Within PBE+U, SrFe2Ge2O7 (Cmcm) is found to have a cell parameter a of 13.68 Å, a lattice parameter b of 8.323 Å and a length of lattice vector c of 6.537 Å. Within DFT (PBEsol), Al3InP2As2 (#24) is found to have a calculated density of 3.713 g/cm^3, an average nearest-neighbor distance of 2.421 Å, a cell parameter a of 5.670 Å, a lattice parameter b of 5.672 Å and a length of lattice vector c of 22.67 Å. Sc3InAlN5 (C2/m) was studied in PET-OMat-S (machine-learned potential), where its ΔHf equals -1.31 eV per atom. B1 HoN was studied in WC, where its total magnetic moment per atom equals 2.03 μB per atom. In the lab, it shows a saturation moment per atom of 4.6 μB (0 K). V2NbHfS8 (#10) was studied in revPBE (remark: doubtful: it includes the strain energy of another functional's geometry), where its ΔHf equals -0.83 eV per atom. MnFeCo6 (P4/mmm) (-1.6% biaxial strain in the (110) plane) was studied in DFT (PBEsol) (remark: doubtful), where its εzz (z normal to the (110) plane) equals 0.838 %. Li7InO4 (#47) was studied in DFT (PBEsol), where its calculated density equals 2.839 g/cm^3, its average nearest-neighbor distance equals 1.899 Å, its cell parameter a equals 3.010 Å, its lattice parameter b equals 6.259 Å and its average Li-site bond length (2 nearest neighbors) equals 1.906 Å. SnS2 (#136) was studied in MACE-MPA-0 (machine-learned potential), where its atomic volume equals 24.2 Å3/atom. Within PBE+D3(BJ), ReWS2Se2 (#6) ((001) biaxial strain, ε = +4.5%) is found to have an atomic volume of 19.6 Å3/atom. Within DFT (PBE), AlGaIn2N4 (#8) ((001) biaxial strain, ε = +2%) is found to have an E_strain of 8.155 meV per atom and a mean in-plane normal stress in the tension-positive convention of 4.847 GPa. Ag6CS (#187) (at the lattice parameters of Ag6CSe) was studied in DFT (PBEsol), where its density of states within about 0.2 eV of the Fermi energy equals 0.300 states/eV per atom. In2Co6Mn3Sb (#164) was studied in PET-OMat-S (machine-learned potential), where its G_Hill equals 75.09 GPa, its E_Hill equals 194.0 GPa, its elastic tensor component C11 equals 274.8 GPa, its elastic tensor component C12 equals 105.8 GPa, its elastic tensor component C13 equals 85.92 GPa and its elastic tensor component C33 equals 292.7 GPa. ZrHfSr2O6 (#14) ((001) biaxial strain, ε = +2.4%) was studied in DFT (PBE), where its electron band mass equals 0.64 m₀. Within SevenNet-0 (machine-learned potential), B2 AgMg (#221) ((111) biaxial strain, ε = -1.5%) is found to have an atomic volume of 18.3 Å3/atom. In the lab, unstrained AgMg (Pm-3m) shows a volume of 18.16 Å³/atom (diffraction). MnBaSb2 (#139) (pressure: 2 GPa) was studied in WC, where its atomic volume equals 27.9 Å3/atom. As measured, MnBaSb2 (I4/mmm) at ambient pressure has a volume of 31.22 Å³/atom (diffraction). Within HSEsol, a sheet of TiSTe (on the lattice of HfSTe) is found to have a CBM depth below vacuum of 4.67 eV.